Simulation summary

Compound & Symmetry & Case & Functional & Remark & Result & experiment \\
\hline
TiSn$_{2}$S$_{6}$ & No. 12 & - & PBE+D3(BJ) & - & calculated smallest direct gap 0.544 eV & - \\
HfZr$_{5}$N$_{6}$ & No. 187 & C dopant on a N site (site 1 of 3), 16.7% C doping & DFT-r2SCAN & - & lattice constant a 3.193 Å; lattice constant c 16.51 Å; mean distance from the doped site to its 6 nearest neighbours 2.288 Å; change in volume per atom 1.436 % & - \\
chalcopyrite BeSiN2 & I-42d & neutral N interstitial, 32-atom cell & HSE06@PBE & - & calculated widest gap near the Fermi level 2.545 eV; calculated gap between filled and empty levels 2.545 eV; net spin moment of the cell 1 μB; largest spin moment on one atom 0.258 μB & - \\
As4S3Se3 & Cm & sheet, 2 layers & DFT (LDA) & - & hole mass (harmonic mean over directions) 0.390 m_e & - \\
Pt3ZnO6 & Cmmm & neutral Pt vacancy (4-fold site), 30-atom cell, from the pure elements & SevenNet-l3i5 (machine-learned potential) & - & formation energy 2.21 eV & - \\
scheelite SrWO$_{4}$ & No. 88 & vanadium dopant on a W site, on 1 of 4 sublattice sites & DFT-PBEsol & doubtful: it relaxed to a cell whose proportions differ from the given one's by over 8% & calculated widest gap near the Fermi level 3.676 eV; calculated gap between filled and empty levels 0.000 eV & - \\
Zn5S3SeTe & Imm2 & (100) surface, 8.0 Å film & PBEsol+D3(BJ) & doubtful: it includes the strain energy of another functional's geometry & surface energy 0.73 J/m² & - \\
Ta2NbAl9 & C2/m & (100) surface, 13.6 Å film & PET-OMat-S (machine-learned potential) & - & surface energy 1.63 J/m² & - \\
Fe$_{2}$GaAs & No. 4 & - & DFT (LDA) & - & shortest distance between two atoms 2.286 Å & - \\
B2 HfRu & No. 221 & (110) surface, 6.8 Å thick & DFT-r2SCAN & doubtful: it includes the strain energy of another functional's geometry & surface energy 2.54 J/m² & - \\
TiNbC2 & R-3m & - & DFT-PBEsol & - & density of states within about 0.2 eV of the Fermi level 0.316 states/eV per atom; mean Fermi velocity 6.151 10⁵ m/s & - \\
MnBiSbTe4 & R3m & sheet, 2 layers & PBE+D3(BJ) & - & electron affinity 4.08 eV & - \\
ThAg$_{2}$ & No. 191 & - & DFT-r2SCAN & - & volume 22.9 Å³ per atom & volume = 22.65 Å³/atom (diffraction) \\
BeSnAs2 & R3m & (11-20) surface, 3.9 Å film & DFT (LDA) & - & mean distance to the nearest neighbour 2.278 Å; distance between the film's outermost nuclei 2.461 Å; shortest distance between two atoms 2.169 Å & - \\
CoAg & No. 166 & (11$\bar{2}$0) surface, 5.4 Å thick & DFT-PBE & - & mean distance to the nearest neighbour 2.464 Å; distance between the film's outermost nuclei 4.329 Å; shortest distance between two atoms 2.282 Å & - \\
MoSn$_{3}$S$_{8}$ & No. 166 & Al dopant on a Sn site, on 1 of 6 sublattice sites & DFT-r2SCAN & - & lattice constant a 7.287 Å; lattice constant c 17.55 Å; mean distance from the doped site to its 6 nearest neighbours 2.456 Å; change in volume per atom -2.429 % & - \\
AuGa & Pnma & (100) surface, 12.4 Å film & DFT-r2SCAN & - & density of states within about 0.2 eV of the Fermi level 0.302 states/eV per atom & - \\
zinc-blende CdTe & No. 216 & neutral vacant Cd site, 32-atom supercell & DFT-PBE & doubtful: the moment doesn't fit the electron count, so bands are partly filled on this k-mesh & net spin moment of the cell 0.850 μB; largest spin moment on one atom 0.059 μB & - \\
B2 TiRu & - & neutral Ti-on-Ru antisite, supercell of 32 atoms, under ruthenium-rich conditions & revTPSS & doubtful: it includes the strain energy of another functional's geometry & formation energy 3.34 eV & - \\
Mg$_{6}$AsP$_{3}$ & No. 166 & - & DFT-PBEsol & - & volume 21.9 Å³ per atom & - \\
Pd2Pt2Te3SeS4 & - & sheet & HSE06@PBE & doubtful & ionization energy 5.66 eV & - \\
CuGaS$_{2}$ & No. 156 & (11$\bar{2}$0) surface, 5.6 Å thick & DFT (LDA) & - & ionization energy 5.57 eV & - \\
AlInGa2P4 & I-42m, no. 121 & - & DFT (LDA) & doubtful: it includes the strain energy of another functional's geometry & energy of mixing from InGaP2 and AlGaP2 in the P-4m2 structure -2.124 meV/atom & - \\
InAlN$_{2}$ & No. 156 & - & r2SCAN+D3(BJ) & - & volume 12.8 Å³ per atom & - \\
NiFe & No. 12 & (100) surface, 4.1 Å thick & DFT-r2SCAN & doubtful: it includes the strain energy of another functional's geometry & surface energy 2.03 J/m² & - \\
Fe & Fm-3m & (001) surface, 18.7 Å film & DFT-r2SCAN & doubtful & work function 4.98 eV & Fe (Im-3m): work function = 4.4 eV ((001) face, approximate value) \\
In$_{2}$SeS & No. 1 & neutral vacant S site (site 1 of 4), vs. pure elements, 32 atoms/cell & SevenNet-l3i5 (machine-learned potential) & doubtful: it includes the strain energy of another functional's geometry & formation energy 1.77 eV & - \\
MnS & No. 225 & Cr dopant on a Mn site, on 1 of 16 sublattice sites & DFT-PBEsol & not the ground state & density of states within about 0.4 eV of the Fermi level 0.583 states/eV per atom; spin polarisation near the Fermi level -19.11 %; net spin moment of the cell 66.63 μB; largest spin moment on one atom 3.822 μB & - \\
C & No. 141 & ε$_{biaxial}$ = -1%, strain plane (001) & DFT-PBEsol & - & lattice constant a 2.490 Å; lattice constant c 3.559 Å & - \\
rock-salt MgSe & - & (001) surface, 8.2 Å thick & HSE06@PBE & - & electron affinity 3.17 eV & - \\
Cs$_{6}$O$_{2}$ICl & No. 187 & (11$\bar{2}$0) surface, 16.2 Å thick & DFT-PBE & - & calculated band gap 1.24 eV & - \\
MoVS$_{2}$Se$_{2}$ & No. 187 & - & rev-vdW-DF2 & - & density of states within about 0.4 eV of the Fermi level 0.296 states/eV per atom; spin polarisation near the Fermi level -8.22 %; largest spin moment on one atom 0.754 μB & - \\